Calculations on ZrNi$_{2}$Si$_{2}$ in I4/mmm, tetragonal with r2SCAN with the RPA's correction yield a RPA-corrected average energy of a set of vacancies of 1.68 eV.
With r2SCAN meta-GGA, we obtain for HfTa$_{2}$ in C2/m, monoclinic a bulk modulus B$_{0}$ of 155 GPa.
Calculations on K$_{2}$MgGe in Cmcm, orthorhombic with r2SCANh yield a calculated band gap of 0.46 eV.
With r2SCAN meta-GGA, we obtain for Cu$_{23}$O$_{12}$ in P$\bar{3}$m1, trigonal a total magnetic moment per atom of 0.00 μB/atom.
Calculations on Co$_{16}$Al$_{15}$B in Fm$\bar{3}$m, cubic (element: B) with r2SCAN, harmonic yield a square root of the one-axis MSD of boron atoms at 298 K calculated with the r²SCAN functional of 0.130 Å.
Calculations on the (01$\bar{1}$5) surface plane of Pt$_{8}$Cu$_{3}$Ag$_{5}$ in R$\bar{3}$m, rhombohedral with r2SCAN+rVV10 yield an E$_{surf}$ of 1.95 J/m².
With r2SCAN meta-GGA, we obtain for Ba$_{4}$CoTa$_{2}$NbO$_{12}$ in R$\bar{3}$m, rhombohedral (remark: the magnetic order is undecided) a total magnetic moment per atom of 0.00 μB/atom.
Calculations on Ba$_{2}$Ru$_{3}$Ga$_{8}$ in C2/m, monoclinic with r2SCAN meta-GGA yield a heat of formation of -0.42 eV per atom.
With HSE06 hybrid DFT, we obtain for Ba$_{2}$ZnTeO$_{6}$ in Fm$\bar{3}$m, cubic a calculated minimum direct band gap of 2.71 eV and a calculated band gap including spin-orbit coupling of 2.71 eV. In the lab, Ba2ZnTeO6 (12-layer polytype, R-3m) shows a band gap of 3.52 eV (powder, UV-visible absorption).
Calculations on the (0001) surface of NaHf3N4 in P63mc with r2SCAN meta-GGA yield an E$_{surf}$ of 0.92 J/m².
With r2SCAN meta-GGA, we obtain for Ti$_{3}$WRu$_{3}$ in R$\bar{3}$, rhombohedral a heat of formation of -0.63 eV per atom.
Calculations on AgCd26Se26At in Cm with HSEsol yield a ρ of 5.76 g/cm³ and an energy relative to competing phases of 16 meV per atom.